ordered Ga₀.₅Al₀.₅N (P3m1), neutral vacant N site (Va_N) (next to 1 Al and 3 Ga), calculated in a cell of 32 atoms by DFT (PBEsol) (remark: doubtful) → net magnetic moment of the simulation cell (spin only) 0.120 μ_B, largest atomic spin magnetic moment 0.016 μ_B
SeS (P4/mmm) by DFT (PBE) → a 2.697 angstrom, c-axis length 2.750 angstrom, theoretical density 4.608 g/cm^3, mean nearest-neighbour distance 2.697 angstrom, average distance between S and its 6 nearest neighbours 2.715 angstrom, average distance between Se and its 6 nearest neighbours 2.715 angstrom [experiment: SeS (phase not stated): density = 3.1 g/cm³]
PdSeS (P2₁/c) by r2SCAN+rVV10 → calculated electronic gap between occupied and empty levels 0.152 eV
NiTe₂, (101̄0) slab, thickness: approx. 10 Å by DFT (PBEsol) → a 3.828 angstrom, b-axis length 5.151 angstrom, mean nearest-neighbour distance 2.501 angstrom
β-V₂O₅ by PBE+D3(BJ) → a 6.316 angstrom, b-axis length 3.547 angstrom, c-axis length 7.270 angstrom, theoretical density 3.708 g/cm^3, mean nearest-neighbour distance 1.699 angstrom, lattice parameter β (conventional cell) 90.03 deg [experiment: a = 7.102, b = 3.567, c = 6.274 Å (powder X-ray diffraction, on the paper's own axes); V2O5 (Pmmn): density = 3.357 g/cm³]
Bi4AsTe4Br (C2/m) by PBE+D3(BJ) → a 19.80 angstrom, b-axis length 4.305 angstrom, c-axis length 7.526 angstrom, theoretical density 7.822 g/cm^3, mean nearest-neighbour distance 3.046 angstrom, lattice parameter β (conventional cell) 96.52 deg
TiRuSi (Pnma), (001) facet, film 7.2 angstroms in thickness by DFT (PBE) → mean nearest-neighbour distance 2.435 angstrom, slab thickness d between the centres of the outermost atoms 5.721 angstrom, minimum interatomic distance 2.343 angstrom
ordered Zr₀.₅Ti₀.₅Si₂ (F222) by DFT (PBE) → a 4.971 angstrom, b-axis length 8.513 angstrom, c-axis length 8.791 angstrom
Mn2Fe2Co (C2/m), (110) surface, 11.1 Å film by optB86b-vdW (remark: doubtful: it includes the strain energy of another functional's geometry) → γ_surf 3.15 J/m2
ordered PtGe₀.₅Si₀.₅ (Pmc2₁), (010) facet, film 18.2 angstroms in thickness by DFT (PBE) → average DOS within approximately ±0.2 eV of the Fermi level 0.386 states/eV per atom
ordered Ca₀.₅Sr₀.₅F₂ (R3̄m), (112̄0) facet, film 7.9 angstroms in thickness by PBE+D3(BJ) → ionization potential (IP) 6.25 eV
Si (P3̄m1), neutral Si self-interstitial (Siᵢ), calculated in a cell of 36 atoms by DFT (PBE) (remark: doubtful) → net magnetic moment of the simulation cell (spin only) 0.126 μ_B, largest atomic spin magnetic moment 0.011 μ_B